Calculated properties

When Ag3Al4 [I4/mmm] is calculated with PET-OMAD-S (machine-learned potential), the bulk modulus K is 95 GPa. When CoSi8Ti7 [Pm] is calculated with MACE-MPA-0 (machine-learned potential), the bulk modulus K is 148 GPa. When SnSiC2 [P3m1] is calculated with PBE, the bulk modulus K is 157 GPa. We ran r²SCAN on 4H-silicon and found that its bulk modulus K is 98 GPa. Measurements on Si (diamond structure, Fd-3m) find a bulk modulus of 102 GPa (single crystal). When Al4As3P [Pc] is calculated with MACE-MPA-0 (machine-learned potential), the bulk modulus K is 88 GPa. When Al2BGaSb4 [Pmm2] is calculated with PBEsol, the bulk modulus K is 61 GPa. We ran EAM (force field) on AlCo2Cu [P4/mmm] and found that its bulk modulus K is 112 GPa. We ran rigid-ion Morse (force field) on ilmenite magnesium metastannate and found that its bulk modulus K is 150 GPa. We ran MACE-MPA-0 (machine-learned potential) on MoN4NbTi2 [P4/mmm] and found that its bulk modulus K is 261 GPa. We ran rigid-ion Morse (force field) on GeO8Zr3 [Pmmm] and found that its bulk modulus K is 268 GPa. We ran PET-OMat-S (machine-learned potential) on NiPtSn2 [P-3m1] and found that its bulk modulus K is 116 GPa. We ran CHGNet 0.3.0 (machine-learned potential) on Be5Au [F-43m] and found that its bulk modulus K is 120 GPa. When GePbSn2 [P3m1] is calculated with PET-OMAD-S (machine-learned potential), the bulk modulus K is 40 GPa. When CGe2HfSi2 [P3m1] is calculated with PET-MAD-S 1.6 (machine-learned potential), the bulk modulus K is 103 GPa. We ran MACE-MPA-0 (machine-learned potential) on zinc-blende GeSi [F-43m] and found that its bulk modulus K is 75 GPa. When CGe3Si2 [P3m1] is calculated with GFN1-xTB (tight binding), the bulk modulus K is 86 GPa. We ran PET-OMat-S (machine-learned potential) on FeAl [Pm-3m] and found that its bulk modulus K is 166 GPa. Experiment gives FeAl (Pm-3m) a bulk modulus of 152 GPa. When IrNi3Si4 [R3] is calculated with MACE-MPA-0 (machine-learned potential), the bulk modulus K is 195 GPa. We ran PET-OMat-S (machine-learned potential) on HfGeSi [F222] and found that its bulk modulus K is 124 GPa. When anatase-type iridium dioxide is calculated with PBEsol, the bulk modulus K is 207 GPa. We ran PBEsol on AlGaSb2 [R3m] and found that its bulk modulus K is 53 GPa. We ran PET-OMat-S (machine-learned potential) on gallium(III) nitride [P63/mmc] and found that its bulk modulus K is 133 GPa. Experiment gives GaN (hexagonal, P63mc) a bulk modulus of 194 GPa (Voigt average of measured single-crystal stiffnesses). We ran MACE-MPA-0 (machine-learned potential) on Fe2Ta [Fd-3m] and found that its bulk modulus K is 198 GPa. When B5InP2Sb4 [P3m1] is calculated with MACE-MPA-0 (machine-learned potential), the bulk modulus K is 110 GPa.